First-principles data

| Formula | Space group | System | Functional | Remark | Result | measured |
|---|---|---|---|---|---|---|
| LaCoN3 | C2/m | (010) surface, 8.0 Å film | DFT (PBEsol) | - | surface formation energy 0.82 J/m2 | - |
| Ca₄GeS₅ (100) surface | #79 | t_film = 17.7 Å | HLE16 | - | ionization potential (IP) 5.49 eV | - |
| Al6PAs5 | C2 | (100) surface, 12.0 Å film | DFT (PBEsol) | - | calculated minimum direct band gap 0.981 eV | - |
| Al₆P₂AsSb₃ | #156 | neutral phosphorus antisite on the arsenic site, relative to the pure elements, supercell of 48 atoms | vdW-DF3-opt2 | doubtful: it includes the strain energy of another functional's geometry | E_f -0.18 eV | - |
| BaAg | Pnma | - | DFT (r2SCAN) | - | volume per atom 36.1 Å^3/atom | volume = 35.86 Å³/atom (diffraction) |
| InRuMg₂ | #194 | tin incorporated on the indium sublattice, sublattice concentration 1/8 | DFT (r2SCAN) | - | energy of substitution -0.31 eV | - |
| Bi₃ScO₆ | #14 | neutral missing oxygen atom (site 1 of 3), relative to the pure elements, supercell of 40 atoms | SevenNet-0 (machine-learned potential) | - | E_f 3.36 eV | - |
| VOF3 | - | sheet | BEEF-vdW | - | ionization potential (IP) 10.21 eV | - |
| MnBa₂S₃ | #62 | aluminum incorporated on the manganese sublattice, 12.5% Al doping | DFT (PBEsol) | not the ground state | net magnetic moment of the simulation cell (spin only) 34 μ_B; maximum site-projected spin moment 3.980 μ_B | - |
| chalcopyrite zinc silicon diarsenide | - | - | hybrid DFT (HSE06) | - | unit cell dimension a 5.624 Å; lattice parameter c 10.92 Å | a = 5.61, c = 10.88 Å |
| ordered Ta₁.₅Nb₁.₅Pt (101̄0) surface | #155 | t_film = 8.4 Å | PET-OMAD-S (machine-learned potential) | - | surface formation energy 2.67 J/m2 | - |
| ZrTl₂Se₃ | #11 | - | HSE03 | - | calculated widest gap in the density of states around EF 0.947 eV; calculated HOMO-LUMO gap 0.947 eV | - |
| BiCa | #123 | neutral native bismuth interstitial, periodic cell with 32 atoms | DFT (LDA) | - | DOS within ~0.4 eV of EF 0.346 states/eV per atom | - |
| Al₂Co₃Mn (101) surface | #123 | t_film = 8.0 Å | PBEsol+DMFT | - | largest persistent d-electron local moment in the paramagnet 3.575 μ_B; largest equal-time local magnetic moment of any d shell 3.730 μ_B | - |
| Ni₄PdFe | #12 | - | DFT (PBEsol) | - | polycrystalline longitudinal sound velocity 6.004 km s⁻¹; polycrystalline shear wave velocity 3.185 km s⁻¹; elastic Debye temperature θD 472.3 K | - |
| titanium(IV) oxide-II | #60 | phosphorus incorporated on the titanium sublattice, sublattice concentration 1/16 | DFT (PBEsol) | - | calculated widest gap in the density of states around EF 2.416 eV; calculated HOMO-LUMO gap 0.000 eV | TiO2 (Pbcn): optical gap = 3.18 eV (nanostructure, roughly, taken as an indirect gap, at an unstated temperature, by EELS and diffuse reflectance, on a nanocrystalline powder) |
| CoAuS₂ (010) surface | #13 | t_film = 6.6 Å | DFT (LDA) | - | calculated band gap Eg 0.00 eV | - |
| ordered Hf₀.₅Zr₂.₅Ru₂ (110) surface | #123 | t_film = 4.6 Å | TASK | doubtful | DOS within ~0.2 eV of EF 0.685 states/eV per atom | - |
| ordered Cd₀.₅Zn₀.₅S₀.₇₅Se₀.₂₅ | #42 | - | PET-OMat-S (machine-learned potential) | - | enthalpy of formation -0.70 eV per atom | - |
| B20 AlPd | - | cobalt incorporated on the palladium sublattice, sublattice concentration 1/16 | hybrid DFT (HSE06) | - | energy of substitution 2.20 eV | - |
| ordered Cs₀.₅Rb₀.₅CaBi | #99 | neutral missing bismuth atom (site 1 of 2), periodic cell with 24 atoms | AM05 | - | calculated widest gap in the density of states around EF 0.432 eV; calculated HOMO-LUMO gap 0.000 eV | - |
| TiCu2 | Cmcm | - | PET-OMAD-S (machine-learned potential) | - | enthalpy of formation -0.12 eV per atom | - |
| SnGaPt₂Ca | #129 | - | hybrid DFT (HSE06) | - | calculated band gap Eg 0.00 eV | - |
| TiNb₂Se₆ | #12 | - | DFT (LDA) | - | DOS within ~0.2 eV of EF 0.599 states/eV per atom | - |